Calculated properties

With DFT-r2SCAN, we obtain for V2PdAu2 in C2/m a V/N of 15.7 Å^3/atom.
Calculations on MnCu4C2S2 in P-42m with r²SCAN+rVV10 yield a V/N of 14.4 Å^3/atom.
With r²SCAN+rVV10, we obtain for Bi2ZrO5 in Fdd2 a V/N of 15.7 Å^3/atom.
With r²SCAN+U, we obtain for CrVO3 in Ibca a V/N of 10.2 Å^3/atom.
With DFT-r2SCAN, we obtain for LuAl3O6 in C2/c a V/N of 10.5 Å^3/atom.
With r²SCAN+rVV10, we obtain for Si3S7 in P-3m1 a V/N of 29.3 Å^3/atom.
With DFT-PBEsol, we obtain for MoMn2C in Cmcm a V/N of 10.0 Å^3/atom.
Calculations on CoAs2O4 in P42/mbc with r²SCAN+U yield a V/N of 14.2 Å^3/atom.
With DFT-r2SCAN, we obtain for Sc4Si in P-1 a V/N of 22.4 Å^3/atom.
Calculations on Fe2Ga2Ge3 in C2/m with DFT-r2SCAN yield a V/N of 17.9 Å^3/atom.
With r²SCAN+rVV10, we obtain for Cu2Hg2O5 in Pna2_1 a V/N of 12.3 Å^3/atom.
With HSEsol, we obtain for CsTlMnCl6 in F-43m a V/N of 29.0 Å^3/atom.
Calculations on Pd5Ge in C2/m with DFT-r2SCAN yield a V/N of 14.9 Å^3/atom.
With r²SCAN+rVV10, we obtain for Au5SbS4 in Cmc2_1 a V/N of 21.7 Å^3/atom.
With DFT-r2SCAN, we obtain for Sr2Fe3PoO6 in I-42m a V/N of 19.9 Å^3/atom.
With DFT-r2SCAN, we obtain for TiFe3As4 in Pm a V/N of 15.4 Å^3/atom.
With DFT-r2SCAN, we obtain for BaPdO2 in Cmcm a V/N of 17.4 Å^3/atom.
Calculations on NiFeNbO4F2 in Pm with r²SCAN+U yield a V/N of 11.2 Å^3/atom.
Calculations on Hf2CuSi3 in P6_3/mmc with DFT-r2SCAN yield a V/N of 14.6 Å^3/atom.
In the lab, Sr3(PO4)2 (R-3m) shows a volume of 12.76 Å³/atom (diffraction). Calculations on alpha-Sr3(PO4)2 in R-3m with DFT-r2SCAN yield a V/N of 12.8 Å^3/atom.
With DFT-r2SCAN, we obtain for Ta3AgSi in Cm a V/N of 16.8 Å^3/atom.
With r²SCAN+rVV10, we obtain for TiSn3O5 in P2/c a V/N of 15.1 Å^3/atom.
With r²SCAN+U, we obtain for La7Mo7O30 in R-3 a V/N of 13.2 Å^3/atom.
Calculations on BaZnTi2N4 in P2_13 with r²SCAN+rVV10 yield a V/N of 14.5 Å^3/atom.
With r²SCAN+rVV10, we obtain for Sc2Te2Se in R-3m a V/N of 27.5 Å^3/atom.
Calculations on CuGa3O5 in P2_1/m with DFT-r2SCAN yield a V/N of 10.7 Å^3/atom.
Calculations on GaTi4SbO12 in P2_12_12 with r²SCANh yield a V/N of 10.2 Å^3/atom.
With DFT-r2SCAN, we obtain for Cr7Ge in P4/nmm (no spin) a V/N of 11.6 Å^3/atom.
With DFT-r2SCAN, we obtain for Ta2N3 in Cm (no spin) a V/N of 12.4 Å^3/atom.
Calculations on CrO in P42/mmc with r²SCAN+U yield a V/N of 11.8 Å^3/atom.
With HSEsol, we obtain for AgZn2InSe4 in P3m1 a V/N of 23.2 Å^3/atom.
With r²SCAN+rVV10, we obtain for InTaS4 in P2/m a V/N of 22.1 Å^3/atom.